[LDA] PtNi₂Al₃ (space group P4/mmm): N(E) within ~0.4 eV of E_F = 0.402 states/eV per atom
[MS0] InBi (indium bismuthide) (space group P2/m), P2/m order with 42% unlike pairs: N(E) within ~0.4 eV of E_F = 0.495 states/eV per atom
[PBEsol] AgNi8In3 (space group R3m): N(E) within ~0.4 eV of E_F = 1.090 states/eV per atom
[r2SCAN] Ti2Ag (space group Fmmm): N(E) within ~0.4 eV of E_F = 0.730 states/eV per atom
[PBEsol] MnCo₂Pt₈ (space group C2/m), -3% biaxial strain in the (100) plane, other dimensions held: N(E) within ~0.4 eV of E_F = 1.106 states/eV per atom, spin polarization near E_F = -10.90 %, largest on-site spin moment = 3.317 Bohr magnetons, E(ε) − E(0) = 50.40 meV/atom, ⟨σ_∥⟩ (tension positive) = -20.48 GPa
[r2SCAN] Pd₉CuSn₂ (space group P4/mmm), +2% uniaxial strain along [110]: N(E) within ~0.4 eV of E_F = 0.731 states/eV per atom, E(ε) − E(0) = 1.552 meV/atom, longitudinal stress in uniaxial tension (+) or compression (−) = 1.753 GPa
[LDA] Ge₃Si₄C₅ (space group P3m1): N(E) within ~0.4 eV of E_F = 0.175 states/eV per atom
[HISS] Mn₂FePt₉ (space group P-3m1): N(E) within ~0.4 eV of E_F = 0.318 states/eV per atom, spin polarization near E_F = 4.41 %, largest on-site spin moment = 4.396 Bohr magnetons
[r2SCAN-L] Co₂AgAl₄ (space group R-3m), no spin: N(E) within ~0.4 eV of E_F = 0.675 states/eV per atom
[PBEsol] Ir₁₂Co₂Ni (space group I4/m), +0.8% biaxial strain in the (001) plane: N(E) within ~0.4 eV of E_F = 1.146 states/eV per atom, spin polarization near E_F = -1.91 %, largest on-site spin moment = 1.172 Bohr magnetons, E(ε) − E(0) = 3.014 meV/atom, ⟨σ_∥⟩ (tension positive) = 4.475 GPa
[rev-vdW-DF2] ReTe₂ (rhenium ditelluride) (space group Pa-3): N(E) within ~0.4 eV of E_F = 1.086 states/eV per atom, relative energy vs. the 2H polytype = 35.72 meV/atom
[HISS] CuGa2Te4 (space group C2): N(E) within ~0.4 eV of E_F = 0.454 states/eV per atom
[OFR2] In₂Ru (space group P4/mmm): N(E) within ~0.4 eV of E_F = 0.482 states/eV per atom
[HSE06] La₆Sb₃PSe₂ (space group C2/m): N(E) within ~0.4 eV of E_F = 0.287 states/eV per atom
[r2SCAN] Nb₃Si₅C₈ (space group P3m1): N(E) within ~0.4 eV of E_F = 0.326 states/eV per atom
[r2SCAN+SOC] RuPd3Ir2Si3 (space group Cm): N(E) within ~0.4 eV of E_F = 0.629 states/eV per atom, ΔE vs. Amm2 order = 1.497 meV/atom
[PBEsol+SOC] URh₂Si₂ (space group I4/mmm), +2.4% biaxial strain in the (110) plane: N(E) within ~0.4 eV of E_F = 1.355 states/eV per atom, largest on-site spin moment = 1.393 Bohr magnetons, largest single-atom μ_orb (magnitude) = 1.975 Bohr magnetons [measured: URh2Si2 (I4/mmm): ordered moment = 1.96 μB (for U, at 4.2 K, by neutron diffraction, on a polycrystal)]
[PBEsol] Ag₄TeSe₂ (space group P1), +1% uniaxial strain along [100]: N(E) within ~0.4 eV of E_F = 0.173 states/eV per atom, E(ε) − E(0) = 0.121 meV/atom, longitudinal stress in uniaxial tension (+) or compression (−) = 0.178 GPa
[r2SCAN] WAu₃ (space group Pmmn): N(E) within ~0.4 eV of E_F = 0.951 states/eV per atom, isotropic shear modulus μ (Hill approximation) = 48.99 GPa, E_Hill = 135.8 GPa, Poisson's ratio (Voigt–Reuss–Hill average) = 0.386, longitudinal sound velocity v_l (polycrystalline) = 3.726 km s⁻¹, polycrystalline transverse sound velocity = 1.604 km s⁻¹
[HISS] Ni4AgPdSn8 (space group C2/m), -3% biaxial strain in the (001) plane: N(E) within ~0.4 eV of E_F = 0.245 states/eV per atom, ⟨σ_∥⟩ (tension positive) = -5.753 GPa
[HSE06] Ba₅Al₆ (space group P-6m2): N(E) within ~0.4 eV of E_F = 0.527 states/eV per atom, isotropic shear modulus μ (Hill approximation) = 18.67 GPa, E_Hill = 45.98 GPa, elastic stiffness c11 = 55.85 GPa, elastic stiffness c12 = 7.00 GPa, elastic stiffness c13 = 19.24 GPa
[PBEsol] Co₄IrNiAl₆ (space group P4mm): N(E) within ~0.4 eV of E_F = 0.466 states/eV per atom, spin polarization near E_F = 6.62 %, largest on-site spin moment = 0.316 Bohr magnetons
[rVV10] Nb₃VTe₈ (space group P-6m2): N(E) within ~0.4 eV of E_F = 0.770 states/eV per atom, spin polarization near E_F = 0.31 %, isotropic shear modulus μ (Hill approximation) = 21.19 GPa, E_Hill = 53.57 GPa, elastic stiffness c11 = 88.39 GPa, elastic stiffness c12 = 26.14 GPa
[r2SCAN+SOC] HfNi₆Ge₆ (space group P6/mmm), +1.5% biaxial strain in the (0001) plane: N(E) within ~0.4 eV of E_F = 0.548 states/eV per atom, E(ε) − E(0) = 5.372 meV/atom, ⟨σ_∥⟩ (tension positive) = 4.274 GPa
[r2SCAN+SOC] Hf₃Cu₂AgS₈ (space group R-3m): N(E) within ~0.4 eV of E_F = 0.302 states/eV per atom
[PBEsol] Pd₈Ga₂Bi (space group C2/m): N(E) within ~0.4 eV of E_F = 0.450 states/eV per atom
[WC] La₄AgZn₂Al (space group C2/m), C2/m order: N(E) within ~0.4 eV of E_F = 0.901 states/eV per atom
[PBEsol] FeCo10Ni (space group Pmm2): N(E) within ~0.4 eV of E_F = 1.042 states/eV per atom, spin polarization near E_F = -43.50 %, isotropic shear modulus μ (Hill approximation) = 109.9 GPa, E_Hill = 285.4 GPa, largest on-site spin moment = 2.436 Bohr magnetons, Poisson's ratio (Voigt–Reuss–Hill average) = 0.299
[LDA] Ta₄IrPt₃Al₄ (space group Amm2), at 10 GPa: N(E) within ~0.4 eV of E_F = 0.572 states/eV per atom
[r2SCAN] Sr4CuAuAs2 (space group P4/mmm), P4/mmm order with 33% unlike pairs (remark: doubtful): N(E) within ~0.4 eV of E_F = 0.424 states/eV per atom
[PBEsol] Co₃Ni₃Cu₂ (space group Pmn2₁), +0.75% shear strain between [010] and [100]: N(E) within ~0.4 eV of E_F = 1.148 states/eV per atom, spin polarization near E_F = -65.35 %, largest on-site spin moment = 1.647 Bohr magnetons, E(ε) − E(0) = 0.144 meV/atom, shear component of the stress tensor = 0.576 GPa
[r2SCAN+D3(BJ)] Nb₂W₂S₅Se₃ (space group P3m1), at 3 GPa: N(E) within ~0.4 eV of E_F = 0.428 states/eV per atom